{"compound": "CdP2O6", "space_group": "I-4, No. 82", "method": "r2SCAN", "V/N [A^3/atom]": 18.7, "measured": "CdP2O6 (C2/c): volume = 13.41 Å³/atom (296 K, diffraction)"}
{"compound": "ScMg2", "space_group": "Cmmm", "system": "interstitial H", "method": "r2SCAN", "binding energy of an extra hydrogen atom to the host lattice [eV]": 0.67, "ΔV_rel(H_i) [Å3]": 1.0, "change in the cell's net magnetic moment due to a single hydrogen interstitial [μB]": 0.00}
{"compound": "Br–Si–CH2–Si–CH3 surface dimer under +1.5% strain", "method": "PBE", "strain plus steric repulsion energy [eV per dimer]": 1.09, "ionization energy [eV]": 4.72}
{"compound": "Si: the Si(001) surface with 1 As, 1 P and 4 H added, structure 19a564", "method": "PBEsol", "ΔE vs. initial structure [eV]": -0.64}